Calculated properties

formula  symmetry  case  theory  calculated E<sub>gap</sub> [eV]  observed
HfTi<sub>4</sub>S<sub>4</sub>Se<sub>6</sub>  P3m1, no. 156  ε_[1-100] = -1.2%, uniaxial  HSE06+D3(BJ)  0.00  -
MgGa<sub>2</sub>HfO<sub>6</sub>  R3, no. 146  -  MVS  4.90  -
yttrium nickel borocarbide (YNi<sub>2</sub>B<sub>2</sub>C)  I4/mmm, no. 139  -  r²SCAN  0.00  band gap = 0 eV (a metal, no gap)
Ca<sub>4</sub>Sn<sub>2</sub>Te<sub>7</sub>Se  Pm, no. 6  -  GGA-PBEsol  0.00  -
AlGa<sub>3</sub>P<sub>2</sub>Sb<sub>2</sub>  C2, no. 5  (100)-plane biaxial strain: -3%  HSE  1.59  -
Sr2Zn3Al  Cm  -  r²SCAN+SOC  0.00  -
Ca<sub>3</sub>Sn<sub>2</sub>PbSe<sub>6</sub>  C2/m, no. 12  -  evGW0@r²SCAN  0.21  -
Sc<sub>2</sub>TiTe<sub>4</sub>  Cmmm, no. 65  at the lattice parameters of Sc<sub>2</sub>HfTe<sub>4</sub>  PBEsol+DMFT  0.00  -
Y<sub>4</sub>LiZn  P4/mmm, no. 123  -  GGA-PBEsol  0.00  -
ScRu<sub>2</sub>Ga  Fm-3m, no. 225  -  HISS  0.00  -
W<sub>2</sub>NbAl  P4<sub>2</sub>/mmc, no. 131  -  r²SCAN  0.00  -
RuPdP  F-43m  -  HSEsol  0.00  -
Sn<sub>3</sub>GeSe<sub>4</sub>  Pm, no. 6  -  rVV10  0.57  -
Rb<sub>2</sub>CsIrO<sub>6</sub>  Fm-3m, no. 225  -  GW (G₀W₀@r²SCAN)  2.15  -
MgAgAsO<sub>4</sub>  Cmcm, no. 63  -  r²SCANh  2.55  -
CuGe<sub>4</sub>S<sub>2</sub>Se<sub>3</sub>  R3m, no. 160  -  HSE  0.00  -
bismuthinite (Bi2S3)  Pnma  +3.6% shear strain between [010] and [100]  HSE06+D3  2.11  unstrained Bi2S3 (orthorhombic, Pnma): band gap = 1.3 eV
Ta<sub>6</sub>NiPt<sub>3</sub>  Amm2, no. 38  -  OFR2  0.00  -
Ga<sub>3</sub>PO<sub>7</sub>  R3m, no. 160  -  r²SCAN+D4  4.29  -
ScPtSn  P6<sub>3</sub>mc, no. 186  -  r²SCAN  0.00  -
B<sub>12</sub>AsP  R3m, no. 160  -  HSE  3.30  -
TiSi3O8  P-4  -  HISS  7.25  -
LiCa<sub>4</sub>B<sub>3</sub>N<sub>6</sub>  Im-3m, no. 229  -  SOGGA11-X  5.24  -
Cu2SbPS8  C2  -  r²SCAN+D3(BJ)  0.92  -
Na<sub>2</sub>Au<sub>2</sub>SnPbO<sub>4</sub>  C2, no. 5  at the lattice parameters of Ag<sub>2</sub>Au<sub>2</sub>SnPbO<sub>4</sub>  HSE  1.88  -
TiTaRu<sub>2</sub>  Cmcm, no. 63  -  DFT-LDA  0.00  -
ZrPtSe<sub>2</sub>Te<sub>2</sub>  P3m1, no. 156  -  HSE06+D3(BJ)  0.00  -
LiAuO2  Cmcm  -  AK13  1.64  -
zincblende cadmium selenide  -  (110)-plane biaxial strain: -1%  HSE  1.49  unstrained CdSe (zincblende, F-43m): band gap = 1.67 eV
HfTiSe3Te  P3m1  -  rVV10  0.00  -
Ba<sub>2</sub>SnS<sub>3</sub>  P-3m1, no. 164  -  HSE  2.13  -
InGaAlBP<sub>4</sub>  I-4, no. 82  -  DFT-LDA  1.09  -